Formula, Symmetry, Case, lab value, Functional, Remark, Result
IrCo6Ni5, Cmmm, +3% uniaxial strain parallel to [001], -, HISS, "doubtful: the run may have ended in a false, metastable or unconverged electronic or spin state", net moment 1.4 μB/atom
Ca4SbBr5, C2/m, -1.5% uniaxial strain along [010], -, DFT-HSE06, -, mean electron mass 0.46 m_e
CdHgSSe, P3m1, -0.8% biaxial strain in the (0001) plane, -, DFT-r2SCAN, -, lattice constant a 4.235 Å; lattice constant c 7.027 Å; density 6.451 g/cm³; mean distance to the nearest neighbour 2.585 Å; shortest distance from S to its first shell of neighbours 2.562 Å; longest distance from S to its first shell of neighbours 2.565 Å
MnFePd2Ni4, Pmm2, -, -, DFT-r2SCAN, -, volume 12 Å³/atom
BaCa2Zn2CdSn, R3m, -, -, DFT-PBEsol, without LO-TO splitting, top optical phonon 195 cm-1
HfNb2Si2C5, R3m, -, -, optPBE-vdW, "doubtful: the average over energy may be far from the value at the Fermi level itself, and can even change the other way", density of states within about 0.2 eV of the Fermi level 0.387 states/eV per atom
C10H10Br6IN2P, C2/m, -, -, SOGGA, -, calculated smallest direct gap 0.581 eV
MnRhNiGa, Pmmm, -, -, WC, -, density of states within about 0.2 eV of the Fermi level 0.408 states/eV per atom; mean Fermi velocity 4.289 10⁵ m/s; spin polarisation near the Fermi level 4.52 %; largest spin moment on one atom 3.466 μB
Cs2RhBr5, P4/mmm, -, -, DFT-HSE06, doubtful, calculated smallest direct gap 0.803 eV
SrTeO3, P21/c, -, "SrTeO3 (C2): volume 17.89 Å³/atom (295 K, diffraction)", DFT-PBEsol, -, volume 17 Å³/atom
VNi2, I4/mmm, -, -, PET-OMat-S (machine-learned potential), without LO-TO splitting, top optical phonon 268 cm-1
C16H8N2, P-1, -, -, PET-OMat-S+D3(BJ) (machine-learned potential), without LO-TO splitting, top optical phonon 3152 cm-1
FeSbO4, C2, -, -, mBEEF, -, net moment 0.0 μB/atom
VBAsO, P4/nmm, -, -, PBEsol+DMFT, -, largest lasting moment of a d shell in the paramagnet 2.571 μB; largest instantaneous moment of a d shell 2.747 μB
Ga2Al5P7, R3m, +2% uniaxial strain parallel to [11-20], -, DFT-HSE06, -, "calculated smallest direct gap 2.811 eV; energy relative to the unstrained cell 3.325 meV/atom; uniaxial stress, positive in tension 2.745 GPa"
C42H24N16Te2, P-1, -, -, TPSSh, doubtful: the gap is so narrow that the bands may be crossed or inverted, calculated band gap 0.1 eV
NaTiPO5, C2/c, -, -, DFT-HSE06, -, calculated band gap 4.6 eV
Ga2ScAl3N4P2, Cm, ε_biax = +2% in the (001) plane, -, DFT-PBEsol, -, "energy relative to the unstrained cell 6.998 meV/atom; mean in-plane stress, positive in tension 3.886 GPa"
FePdNi4, C2/m, -, -, EAM (force field), -, volume 12 Å³/atom
XeCl4, I4/m, at 4 gigapascals, -, rVV10, -, elastic constant C44 -0.76 GPa
Pd2Pt6Zr, Imm2, -, -, vdW-DF-cx, -, density of states within about 0.2 eV of the Fermi level 0.900 states/eV per atom
B2SbAs, Cm, "uniaxial [100] strain of +3%, laterally clamped", -, evGW0@r²SCAN, -, calculated band gap 1.2 eV
Co2B, Pnma, -, "Co2B (tetragonal CuAl2-type, I4/mcm): ordered moment 0.8 μB (for Co)", DFT-PBEsol, -, density of states within about 0.4 eV of the Fermi level 0.991 states/eV per atom; spin polarisation near the Fermi level -21.14 %; largest spin moment on one atom 0.914 μB; energy relative to the I4/mcm structure 50.24 meV/atom
Sr4Sb2O, I4mm, -, -, SCAN, -, hole mass (harmonic mean over directions) 0.312 m_e
SnGeSeTe, R3m, -, -, mBEEF, -, energy of formation -0.2 eV/atom
NaLiVF6, P312, -, -, DFT (LDA), -, calculated band gap 0.0 eV
RhCo5, P-62m, -, -, MACE-MPA-0 (machine-learned potential), -, elastic constant C44 74.51 GPa; Poisson's ratio (Hill average) 0.304; longitudinal speed of sound in a polycrystal 5.830 km/s; transverse speed of sound in a polycrystal 3.095 km/s; elastic Debye temperature 455.4 K
SrMg2NiF8, P2/m, -, -, DFT-r2SCAN, -, net moment 0.2 μB/atom
InGa4AlN6, Pmm2, -, -, PET-MAD-S 1.6 (machine-learned potential), -, energy of formation -0.7 eV/atom
AgIn, R-3m, -, -, PET-OMAD-S (machine-learned potential), -, energy of formation 0.0 eV/atom
PdGa2F8, C2/m, at 2 GPa, -, r²SCAN+rVV10, -, volume 11 Å³/atom
Ti3Ni2Si3Ge, Cm, -, -, DFT-r2SCAN, -, density 5.594 g/cm³; mean distance to the nearest neighbour 2.334 Å; lattice constant a 9.284 Å; lattice constant b 3.885 Å; lattice constant c 7.407 Å; β of the conventional cell 111.8 °